DFT results

Compound	Symmetry	Case	Functional	Remark	Mean atomic volume [Å3/atom]	measured
Ge3SiO8	C2/m, No. 12	-	rigid-ion Morse (force field)	-	9.1	-
rocksalt hafnium(IV) carbide	-	-	LDA	-	12.0	-
SnSi4Ge5	Imm2, No. 44	(001) in-plane biaxial strain of -1%	r²SCAN	-	22.3	-
NiPt2Co6Fe5	P4mm, No. 99	-1.5% axial strain in the [110] direction	PET-OMat-S (machine-learned potential)	-	12.0	-
VTi2TaSi4	Pmm2, No. 25	-	PBEsol	-	14.2	-
B12PbSn	P4/mmm, No. 123	at 12 GPa	MACE-MPA-0 (machine-learned potential)	-	9.7	-
ZrN	P63/mmc	-1.5% biaxial strain in the (0001) plane	CHGNet 0.3.0 (machine-learned potential)	-	12.0	unstrained ZrN (Fm-3m): volume 11.99 Å³/atom (diffraction)
Sn2GaInNi4	Pmmm, No. 47	-	PBE	-	15.7	-
MnCrEu2Sb4	Imm2, No. 44	-	PET-OMat-S (machine-learned potential)	-	26.3	-
Ga3InP4	R3m, No. 160	-	GFN1-xTB (tight binding)	-	23.1	-
SiO2	Fd-3m	-1% biaxial strain in the (111) plane	PET-OMAD-S+D3(BJ) (machine-learned potential)	-	16.8	unstrained SiO2 (Fd-3m): volume 15.04 Å³/atom (diffraction)
Al2LuYO6	P-3m1, No. 164	-	PBE	-	11.6	-
Ni3RuSi8	C2/m, No. 12	-	PBEsol	-	13.4	-
SnSi5	P21/m, No. 11	(001) in-plane biaxial strain of +1%	GFN1-xTB (tight binding)	-	23.6	-
Ni2Co4Mo6B	Fd-3m, No. 227	-	PBE	-	12.5	-
cubic lanthanum dihydride	-	-	PBEsol	-	14.6	volume 15.09 Å³/atom (diffraction)
Mo3Hf2SiCN3	Imm2, No. 44	-	PET-MAD-S 1.6 (machine-learned potential)	-	12.9	-
rock-salt LaAs	Fm-3m	at 1 GPa	PBE	-	29.3	LaAs (Fm-3m) at ambient pressure: volume 29.09 Å³/atom (diffraction)
B2 ruthenium monoaluminide	-	-	PBEsol	-	13.2	volume 13.39 Å³/atom (diffraction)
Fe5CuSe6	P-3m1, No. 164	-3% axial strain in the [11-20] direction	PBEsol	doubtful	14.8	-
WMoO6	Fm-3m	-	PET-OMat-S (machine-learned potential)	-	14.1	-
V2TiHfO8	P2, No. 3	-	PET-OMat-S (machine-learned potential)	-	12.2	-
SnZrSSe3	P3m1	-	PET-MAD-S 1.6+D3(BJ) (machine-learned potential)	-	25.2	-
NbHfSr2O6	I4/m, No. 87	-	SevenNet-l3i5 (machine-learned potential)	-	13.7	-